## AsFH4 (No. 186)
r2SCAN+D4 results
electron effective mass m*: 0.60 m_0

## Ba2TiSnO6 (P4/mmm), -1% uniaxial strain along [001]
PBEsol results
electron effective mass m*: 0.39 m_0

## ScInAlN3 (Cm)
RPBE results
electron effective mass m*: 0.32 m_0

## high-temperature clinoenstatite (magnesium metasilicate), +1% isotropic strain within the (010) plane
r2SCAN results
electron effective mass m*: 0.41 m_0

## CsTlF2 (cesium thallium fluoride) (No. 123)
revPBE results
electron effective mass m*: 0.45 m_0

## MgCd2SnO4 (magnesium cadmium tin oxide) (No. 38), uniaxial strain ε = +2% along [010]
PBE+D3(BJ) results
electron effective mass m*: 0.38 m_0

## K2SeBr3I3 (R3m)
PBEsol results
remark: doubtful
electron effective mass m*: 0.26 m_0

## lanthanum zirconium oxide pyrochlore, uniaxial strain ε = +1.5% along [001]
RPBE results
electron effective mass m*: 1.17 m_0

## Al4SSe3 (No. 156), in the unit cell of Ga4Se3S
LDA results
electron effective mass m*: 0.44 m_0

## Ba2YInSe5 (barium yttrium indium selenide) (No. 36), +1.5% isotropic strain within the (001) plane
r2SCAN results
electron effective mass m*: 0.25 m_0

## YLaSi2O7 (C2)
PBE results
electron effective mass m*: 0.63 m_0

## tungstia (WO3) (No. 63), uniaxial strain ε = +3.6% along [001]
PBE results
electron effective mass m*: 0.31 m_0
observed: unstrained WO3 (P21/c): electron mass 0.9 m_e (298 K, approximate value)

## KScO2 (potassium scandium oxide) (No. 141)
vdW-DF results
electron effective mass m*: 0.96 m_0

## wurtzite indium monophosphide
GLLB-SC results
electron effective mass m*: 0.09 m_0
observed: InP (P63mc): electron mass 0.078 m_e (nanostructure, along c, magneto-photoluminescence up to 29 T)

## platinum(IV) selenide (PtSe2), sheet
GLLB-SC results
electron effective mass m*: 0.30 m_0

## Ge3N8Si3 (No. 44), uniaxial strain ε = +2.25% along [100]
PBE+D3(BJ) results
electron effective mass m*: 0.37 m_0